| Formula | Symmetry | Case | Method | Remark | Result | experiment |
|---|---|---|---|---|---|---|
| monoclinic Cd2MgTe3 | Cc | +0.5% uniaxial strain along [010] | EV93 | - | hole mass (harmonic mean over directions) 0.332 m_e | - |
| α-cesium lead bromide | - | -0.5% uniaxial strain along [110] | PET-MAD-S 1.6 (machine-learned potential) | - | volume 41.8 Å³ per atom | unstrained CsPbBr3 (Pm-3m): volume = 40.45 Å³/atom (diffraction) |
| orthorhombic GaScYN3 | Imm2 | - | r2SCAN+rVV10 | doubtful: it includes the strain energy of another functional's geometry | formation energy -1.43 eV per atom | - |
| Hf2Sn3S2Se8 | P3m1 | +4.5% biaxial strain in the (0001) plane | HSE06+D3 | - | strain normal to the (0001) plane -3.029 % | - |
| rhombohedral ZrSrPI | R3m | - | r2SCAN | - | mean Fermi velocity 1.577 10⁵ m/s | - |
| orthorhombic Ag14CoAl | Cmmm | - | PET-OMat-S (machine-learned potential) | - | formation energy 0.06 eV per atom | - |
| tetragonal Sr2OTe | P4/nmm | - | B3LYP | - | onset of strong absorption (10 per μm) 4.377 eV; reflectance at 589 nm 13.85 %; refractive index at 589 nm 2.185; extinction coefficient at 589 nm 0.000; refractive index at 193 nm 2.338; extinction coefficient at 193 nm 1.294 | - |
| La2Ni4Sb2CN | C2/m | +0.75% uniaxial strain along [010] | r2SCAN | - | lattice constant a 12.01 Å; lattice constant b 3.990 Å; lattice constant c 6.946 Å; density 7.802 g/cm³; mean distance to the nearest neighbour 2.134 Å; shortest distance from N to its first shell of neighbours 1.898 Å | - |
| tetragonal Co2Au9Mn | P4/mmm | - | PET-OMat-S (machine-learned potential) | - | lowest optical phonon at the zone centre (negative if imaginary) 38.71 cm⁻¹ | - |
| orthorhombic Ru4OsCrHf6 | Immm | - | HSE06 | doubtful | formation energy -0.77 eV per atom | - |
| tetragonal PtZrGe2 | P4/nmm | - | MACE-MPA-0 (machine-learned potential) | - | lowest optical phonon at the zone centre (negative if imaginary) 54.97 cm⁻¹ | - |
| Hf2RuAl3 | P63/mmc | +1.2% uniaxial strain along [11-20] | PBEsol | - | volume 16.6 Å³ per atom | - |
| tetragonal AgFeO4 | I-4 | +1.6% biaxial strain in the (100) plane | HSE06 | - | magnetic moment 0.17 μB per atom | - |
| tetragonal Bi4AgNi | P4/mmm | - | r2SCAN | - | formation energy 0.10 eV per atom | - |
| paraelectric lithium niobate | R-3c | - | HSE06 | - | volume 10.5 Å³ per atom | volume = 10.29 Å³/atom (diffraction) |
| monoclinic Sn3InZn4La4 | Pm | - | r2SCAN+SOC | - | density of states within about 0.4 eV of the Fermi level 0.524 states/eV per atom | - |
| monoclinic C2H4Sb4 | Cc | - | r2SCAN+rVV10 | doubtful | hole mass (harmonic mean over directions) 0.775 m_e | - |
| monoclinic H6InGaN2F6 | Cm | -1% biaxial strain in the (001) plane | LDA | - | theoretical band gap 4.68 eV | - |
| tetragonal GaFeO4 | I41md | -0.8% biaxial strain in the (001) plane | CHGNet 0.3.0 (machine-learned potential) | - | volume 10.3 Å³ per atom | - |
| KBaSb | F-43m | - | SOGGA | - | Poisson's ratio (Hill average) 0.301; longitudinal speed of sound in a polycrystal 3.026 km/s; transverse speed of sound in a polycrystal 1.614 km/s; elastic Debye temperature 151.3 K | - |
| monoclinic Nb2PdO6 | C2/m | - | HSE06 | - | mean distance from the Pd site to its 2 nearest neighbours 1.974 Å | - |
| TaNiGa | Cmcm | - | r2SCAN | - | density 12.10 g/cm³; mean distance to the nearest neighbour 2.517 Å; lattice constant a 3.967 Å; lattice constant b 10.93 Å; lattice constant c 3.920 Å; shortest distance from Ni to another atom 2.488 Å | - |
| triclinic C12H24As2Te2 | P-1 | - | vdW-DF-cx | - | theoretical band gap 0.00 eV | - |
| tetragonal PdPtCo2 | P4/nmm | - | LDA | without LO-TO splitting | highest zone-center phonon 288 cm⁻¹ | - |